Simulation summary

SevenNet-0 (machine-learned potential) run on LiFeSnO4 (I-4m2) finished: atomic volume = 12 Å^3/atom
DFT (PBE) run on AgNiSbBr (R3m), at 4.5 GPa finished: atomic volume = 21 Å^3/atom
PET-MAD-S 1.6 (machine-learned potential) run on ordered In₀.₇₅Ga₀.₂₅Se (I422), -2.4% isotropic strain within the (110) plane finished: atomic volume = 26 Å^3/atom
PET-OMAD-S (machine-learned potential) run on hcp elemental sodium finished: atomic volume = 36 Å^3/atom; vs measured: volume = 37.81 Å³/atom (5 K, diffraction)
DFT (PBEsol) run on In₃PAsSb (Cm), +2.4% isotropic strain within the (100) plane finished: atomic volume = 30 Å^3/atom
MACE-MPA-0 (machine-learned potential) run on Li4Fe4PAs3 (Amm2) finished: atomic volume = 14 Å^3/atom
r2SCAN meta-GGA run on Ba₂TiSnO₆ (Pmm2), uniaxial [001] strain of -0.8% finished: atomic volume = 14 Å^3/atom
optB88-vdW run on HfMoS₄ (P6̄m2) finished: atomic volume = 20 Å^3/atom
PET-OMat-S (machine-learned potential) run on Si2CGe (P3m1), -2.4% uniaxial strain along [0001] finished: atomic volume = 15 Å^3/atom
DFT (PBE) run on Mg₄Sb₂O (I4/mmm) finished: atomic volume = 20 Å^3/atom
PBE+D3(BJ) run on Rb2Li2TeSe3 (P3m1), at 0.5 GPa finished: atomic volume = 30 Å^3/atom
rev-vdW-DF2 run on PbGeO₂ (P4mm) finished: atomic volume = 17 Å^3/atom
MACE-MPA-0 (machine-learned potential) run on Pb₂HfTiO₆ (Amm2) finished: atomic volume = 14 Å^3/atom
CHGNet 0.3.0 (machine-learned potential) run on Ba2ZrVS6 (P-3m1) finished: atomic volume = 25 Å^3/atom
optB88-vdW run on RhNi₂Al₆ (C2/m), under 15 GPa finished: atomic volume = 15 Å^3/atom
DFT (PBE) run on aluminum orthoarsenate (AlAsO₄) (I4̄) finished: atomic volume = 17 Å^3/atom; vs measured: AlAsO4 (P3121): volume = 13.61 Å³/atom (173 K, diffraction)
PET-MAD-S 1.6 (machine-learned potential) run on Pb2CdSe3 (P-3m1) finished: atomic volume = 27 Å^3/atom
PET-OMAD-S (machine-learned potential) run on Ni₂NH (P4̄m2) finished: atomic volume = 8 Å^3/atom
PET-OMAD-S (machine-learned potential) run on InSc₂AlO₆ (R3), +1% isotropic strain within the (0001) plane finished: atomic volume = 11 Å^3/atom
SevenNet-l3i5 (machine-learned potential) run on scandium orthoaluminate (ScAlO₃) (Cm), uniaxial [100] strain of -0.8% finished: atomic volume = 11 Å^3/atom; vs measured: unstrained ScAlO3 (Pnma): volume = 9.30 Å³/atom (283 K, diffraction)
PET-OMat-S (machine-learned potential) run on Cd₂NiH₄ (Cmmm) finished: atomic volume = 11 Å^3/atom
DFT (PBE) run on MoCo₄Ni₃ (P4̄m2) finished: atomic volume = 11 Å^3/atom
PET-OMAD-S (machine-learned potential) run on V₂NbN₃ (P6̄) finished: atomic volume = 10 Å^3/atom
MACE-MPA-0+D3(BJ) (machine-learned potential) run on Cd₃SeTe₂ (I4̄m2), under 4.5 GPa finished: atomic volume = 30 Å^3/atom
r2SCAN+D3(BJ)-ATM run on La₄N₂S₃ (Pnnm) finished: atomic volume = 23 Å^3/atom
PET-OMat-S (machine-learned potential) run on InAlB2N4 (P3m1) finished: atomic volume = 9 Å^3/atom
SevenNet-l3i5 (machine-learned potential) run on platinum dibismuthide (PtBi₂) (P3̄m1), starting from the C2/m structure finished: atomic volume = 28 Å^3/atom; vs measured: PtBi2 (Pa-3): volume = 25.09 Å³/atom (diffraction)
DFT (PBEsol) run on hydrophilite (calcium dichloride) (remark: doubtful: the cell may not be fully relaxed) finished: atomic volume = 28 Å^3/atom; vs measured: volume = 28.09 Å³/atom (diffraction)
DFT (PBE) run on ordered In₁.₅Al₀.₅O₃ (R3) finished: atomic volume = 12 Å^3/atom
DFT-LDA run on BaCa₂Ti₃O₉ (Cmmm), under 1.5 GPa finished: atomic volume = 11 Å^3/atom
PET-OMat-S (machine-learned potential) run on NbN (I41md) finished: atomic volume = 11 Å^3/atom; vs measured: NbN (Fm-3m): volume = 10.50 Å³/atom (diffraction)
PET-OMAD-S (machine-learned potential) run on tungsten triselenide (WSe₃) (Cmcm) finished: atomic volume = 30 Å^3/atom